Simulation summary

* AcBr2I [Cmcm]: PBEsol (remark: without LO-TO splitting) top zone-centre optical mode 145 1/cm
* ordered GaTe0.5Se0.5 [P-6m2], +2.4% uniaxial strain along [11-20]: PET-OMAD-S+D3(BJ) (machine-learned potential) (remark: without LO-TO splitting) top zone-centre optical mode 294 1/cm
* phosphorus [R-3m]: rVV10 (remark: without LO-TO splitting) top zone-centre optical mode 577 1/cm; vs observed: P (orthorhombic A17 black phosphorus, Cmce): highest zone-centre phonon = 467 cm⁻¹ (Raman)
* AgCu2Ir [P4/mmm], at 10 GPa: PET-OMat-S (machine-learned potential) (remark: without LO-TO splitting) top zone-centre optical mode 248 1/cm
* Ba2Rh2Zn [R-3m]: r2SCAN (remark: without LO-TO splitting) top zone-centre optical mode 208 1/cm
* BeSe3Te2Zn4 [Imm2], -1.5% uniaxial strain along [010], other dimensions held: PBEsol (remark: without LO-TO splitting) top zone-centre optical mode 490 1/cm
* BaInGeH [P3m1], on the lattice of SrInGeH: SevenNet-0 (machine-learned potential) (remark: without LO-TO splitting) top zone-centre optical mode 821 1/cm
* Au2GaY2 [Cmmm]: HSEsol (remark: without LO-TO splitting) top zone-centre optical mode 179 1/cm
* ordered Al0.25Ga0.75N [I-42m]: r2SCAN (remark: without LO-TO splitting) top zone-centre optical mode 714 1/cm
* AsCaK [P4/nmm]: r2SCAN (remark: without LO-TO splitting) top zone-centre optical mode 230 1/cm
* AlCu2InS4 [I-42m], -4.5% uniaxial strain along [001]: HISS (remark: without LO-TO splitting) top zone-centre optical mode 461 1/cm
* C4SiTiW2 [P3m1], +2% biaxial strain in the (0001) plane: PET-MAD-S 1.6 (machine-learned potential) (remark: without LO-TO splitting) top zone-centre optical mode 760 1/cm